Li8PtO6 (R-3): theory against experiment

Lattice constant a: calculated: DFT-HSE06 5.378 Å; DFT-PBEsol 5.405 Å | experiment: 5.415 Å (Li8SnO6 type)
Lattice constant c: calculated: DFT-HSE06 14.92 Å; DFT-PBEsol 14.93 Å | experiment: 15.014 Å (X-ray diffraction)